DFT results

- orthorhombic LiSc2O3H [Immm, No. 71]: DFT (PBEsol) ρ_calc 4.051 g/cm^3, average nearest-neighbour interatomic distance 1.851 Å, lattice constant a 3.129 Å, unit cell dimension b 3.422 Å, c-axis length 11.17 Å, mean distance between the scandium site and the 9 closest atoms 2.275 Å
- orthorhombic Ca2PdPtGa4Sn2 [Amm2, No. 38]: DFT (r2SCAN) ρ_calc 7.033 g/cm^3, average nearest-neighbour interatomic distance 2.698 Å, c-axis length 11.80 Å, average distance from Pd to its 5 nearest neighbors 2.555 Å, average distance from Pt to its 5 nearest neighbors 2.556 Å
- rhombohedral Cu2SnSb [R-3m, No. 166]: DFT (PBEsol) ρ_calc 8.034 g/cm^3, average nearest-neighbour interatomic distance 2.671 Å, lattice constant a 4.021 Å, c-axis length 16.27 Å, mean distance between the copper site and the 6 closest atoms 2.690 Å
- hexagonal TiPtGe [P-6m2, No. 187]: DFT (r2SCAN) ρ_calc 11.38 g/cm^3, average nearest-neighbour interatomic distance 2.613 Å, lattice constant a 4.304 Å, c-axis length 2.871 Å, mean distance between the platinum site and the 3 closest atoms 2.485 Å
- V4S5Te3 [P3m1]: rVV10 ρ_calc 4.859 g/cm^3, average nearest-neighbour interatomic distance 2.503 Å, lattice constant a 3.436 Å, c-axis length 24.97 Å, mean distance between the vanadium site and the 6 closest atoms 2.521 Å
- triclinic BaCu2TiTe3Se [P1, No. 1]: DFT (r2SCAN) ρ_calc 5.288 g/cm^3, average nearest-neighbour interatomic distance 2.634 Å, lattice constant a 6.713 Å, unit cell dimension b 6.737 Å, c-axis length 6.812 Å, mean distance between the tellurium site and the 3 closest atoms 2.644 Å
- orthorhombic WZr2TiN4 [Pmm2, No. 25]: DFT (r2SCAN) ρ_calc 9.034 g/cm^3, average nearest-neighbour interatomic distance 2.180 Å, lattice constant a 3.008 Å, unit cell dimension b 5.504 Å, c-axis length 5.220 Å, mean distance between the tungsten site and the 6 closest atoms 2.151 Å
- tetragonal Ta5Cr [P4/mmm, No. 123]: DFT (r2SCAN) ρ_calc 15.62 g/cm^3, average nearest-neighbour interatomic distance 2.771 Å, lattice constant a 3.210 Å, c-axis length 9.875 Å, mean distance between the chromium site and the 8 closest atoms 2.711 Å
- Ti2CuIn [P4/mmm]: DFT (PBEsol) ρ_calc 7.097 g/cm^3, average nearest-neighbour interatomic distance 2.779 Å, lattice constant a 3.930 Å, c-axis length 4.152 Å, mean distance between the copper site and the 12 closest atoms 2.832 Å
- tetragonal perovskite lead(II) titanate, +2% uniaxial strain along [100]: DFT (r2SCAN) ρ_calc 7.669 g/cm^3, average nearest-neighbour interatomic distance 1.987 Å, longest center-to-vertex distance in the O coordination polyhedron 2.001 Å; vs measured: unstrained PbTiO3 (tetragonal, P4mm): density = 7.999 g/cm³ (single crystal)
- InGaAl2Sb2As2 [Cm]: hybrid DFT (HSE06) ρ_calc 4.797 g/cm^3, average nearest-neighbour interatomic distance 2.539 Å, lattice constant a 14.13 Å, unit cell dimension b 4.265 Å, c-axis length 7.366 Å, conventional unit cell angle β 99.81 °
- orthorhombic FrPtH [Cmcm, No. 63]: DFT (r2SCAN) ρ_calc 8.486 g/cm^3, average nearest-neighbour interatomic distance 2.200 Å, lattice constant a 6.228 Å, unit cell dimension b 9.717 Å, c-axis length 5.421 Å, mean distance between the platinum site and the 2 closest atoms 1.718 Å
- monoclinic CaGaAlSe2S2 [P21, No. 4]: DFT (r2SCAN) ρ_calc 3.474 g/cm^3, average nearest-neighbour interatomic distance 2.378 Å, lattice constant a 6.971 Å, unit cell dimension b 7.646 Å, c-axis length 6.977 Å, conventional unit cell angle β 112.7 °
- ZnGa2SiO6 [P-3m1]: r2SCAN+D3(BJ) ρ_calc 5.176 g/cm^3, average nearest-neighbour interatomic distance 1.850 Å, lattice constant a 2.939 Å, c-axis length 14.10 Å, mean distance between the silicon site and the 6 closest atoms 1.887 Å
- orthorhombic Ti3NbIr2 [Cmmm, No. 65]: DFT (r2SCAN) ρ_calc 11.19 g/cm^3, average nearest-neighbour interatomic distance 2.688 Å, lattice constant a 4.464 Å, unit cell dimension b 13.47 Å, c-axis length 3.066 Å, mean distance between the niobium site and the 8 closest atoms 2.723 Å
- monoclinic Mg2Cd2HgSeTe4 [Cm, No. 8]: hybrid DFT (HSE06) ρ_calc 5.298 g/cm^3, average nearest-neighbour interatomic distance 2.733 Å, lattice constant a 23.67 Å, unit cell dimension b 4.565 Å, c-axis length 6.405 Å, conventional unit cell angle β 105.6 °
- GaB2P3 [Imm2]: DFT (PBEsol) ρ_calc 3.648 g/cm^3, average nearest-neighbour interatomic distance 2.026 Å, lattice constant a 3.370 Å, unit cell dimension b 10.20 Å, c-axis length 4.880 Å, mean distance between the boron site and the 4 closest atoms 1.997 Å
- SrZnOS [P63mc]: DFT (r2SCAN) ρ_calc 4.335 g/cm^3, average nearest-neighbour interatomic distance 2.149 Å, lattice constant a 3.914 Å, c-axis length 11.61 Å; vs measured: a = 3.904 Å (X-ray diffraction)
- K2Na2GeO4 [C2/m]: hybrid DFT (HSE06) ρ_calc 3.312 g/cm^3, average nearest-neighbour interatomic distance 2.127 Å, lattice constant a 12.22 Å, unit cell dimension b 3.261 Å, c-axis length 8.392 Å, conventional unit cell angle β 128.6 °
- Mo3Ru [Immm]: DFT (r2SCAN) ρ_calc 10.63 g/cm^3, average nearest-neighbour interatomic distance 2.643 Å, lattice constant a 3.123 Å, unit cell dimension b 4.436 Å, c-axis length 8.769 Å, mean distance between the molybdenum site and the 8 closest atoms 2.692 Å
- tetragonal TaPtCoAl [P4mm, No. 99]: DFT (PBEsol) ρ_calc 14.03 g/cm^3, average nearest-neighbour interatomic distance 2.531 Å, lattice constant a 2.810 Å, c-axis length 6.926 Å, mean distance between the platinum site and the 14 closest atoms 2.868 Å
- FrLiS [Cmcm]: DFT (r2SCAN) ρ_calc 3.952 g/cm^3, average nearest-neighbour interatomic distance 2.654 Å, lattice constant a 5.281 Å, unit cell dimension b 15.63 Å, c-axis length 5.336 Å, mean distance between the lithium site and the 2 closest atoms 2.218 Å
- TaPt6Si4 [P-6m2]: DFT (r2SCAN) ρ_calc 14.63 g/cm^3, average nearest-neighbour interatomic distance 2.437 Å, lattice constant a 7.252 Å, c-axis length 3.647 Å, mean distance between the tantalum site and the 12 closest atoms 2.948 Å
- tetragonal CaMg2Zn3 [P4/mmm, No. 123]: DFT (r2SCAN) ρ_calc 4.042 g/cm^3, average nearest-neighbour interatomic distance 2.877 Å, lattice constant a 3.415 Å, c-axis length 10.04 Å, average Zn-site bond length (first coordination sphere) 3.090 Å
- cubic Mg2NiZn [Fm-3m, No. 225]: DFT (r2SCAN) ρ_calc 4.699 g/cm^3, average nearest-neighbour interatomic distance 2.706 Å, lattice constant a 6.250 Å, mean distance between the zinc site and the 8 closest atoms 2.706 Å
- monoclinic ZnCdAl4O8 [C2/m, No. 12]: hybrid DFT (HSE06) ρ_calc 4.909 g/cm^3, average nearest-neighbour interatomic distance 1.865 Å, lattice constant a 9.983 Å, unit cell dimension b 5.877 Å, c-axis length 5.740 Å, conventional unit cell angle β 123.8 °
- monoclinic Cu2MgSiSeSTe2 [Cm, No. 8]: hybrid DFT (HSE06) ρ_calc 4.718 g/cm^3, average nearest-neighbour interatomic distance 2.355 Å, lattice constant a 8.236 Å, unit cell dimension b 8.345 Å, c-axis length 6.916 Å, conventional unit cell angle β 126.1 °
- tetragonal Ru2NiAl3 [P4/mmm, No. 123]: DFT (r2SCAN) ρ_calc 7.378 g/cm^3, average nearest-neighbour interatomic distance 2.541 Å, lattice constant a 2.977 Å, c-axis length 8.682 Å, mean distance between the nickel site and the 8 closest atoms 2.545 Å
- NaRhS2 [R-3m]: hybrid DFT (HSE06) ρ_calc 3.762 g/cm^3, average nearest-neighbour interatomic distance 2.431 Å, lattice constant a 3.591 Å, c-axis length 22.54 Å, mean distance between the sodium site and the 2 closest atoms 2.591 Å
- rhombohedral PbSc2S4 [R-3m, No. 166]: r2SCAN+rVV10 ρ_calc 4.449 g/cm^3, average nearest-neighbour interatomic distance 2.629 Å, lattice constant a 3.825 Å, c-axis length 37.59 Å, mean distance between the scandium site and the 6 closest atoms 2.625 Å; vs measured: PbSc2S4 (orthorhombic): density = 4.711 g/cm³ (X-ray density)
- BaSrAg2S2Se [Cm]: DFT (r2SCAN) ρ_calc 5.135 g/cm^3, average nearest-neighbour interatomic distance 2.702 Å, lattice constant a 14.75 Å, unit cell dimension b 4.401 Å, c-axis length 6.122 Å, conventional unit cell angle β 108.2 °
- Sn2S3Te [Pm]: r2SCAN+D3(BJ) ρ_calc 4.976 g/cm^3, average nearest-neighbour interatomic distance 2.627 Å, lattice constant a 6.240 Å, unit cell dimension b 3.791 Å, c-axis length 6.506 Å, conventional unit cell angle β 90.24 °